Simulation summary

| Crystal | Symmetry | Case | Theory | Result | expt. |
|---|---|---|---|---|---|
| Co | Fm-3m | - | LDA | atomic volume 10.1 Å³/atom | volume = 11.13 Å³/atom (291 K, diffraction) |
| GaSe | - | sheet | HSE06@PBE | computed Eg^dir 2.889 eV | - |
| Y₃In₄AlN₈ | C222 | +4.5% [100] uniaxial strain, lateral dimensions fixed | MACE-MPA-0+D3(BJ) (machine-learned potential) | total energy per atom referenced to zero strain 19.73 meV per atom; uniaxial stress (tension positive) 10.19 GPa | - |
| MnFe₃N | P4/mmm | - | PBE | average DOS within approximately ±0.2 eV of the Fermi level 1.120 states/eV per atom; spin polarization P close to the Fermi level -33.20 %; largest local spin magnetic moment μ_spin 2.943 Bohr magnetons | - |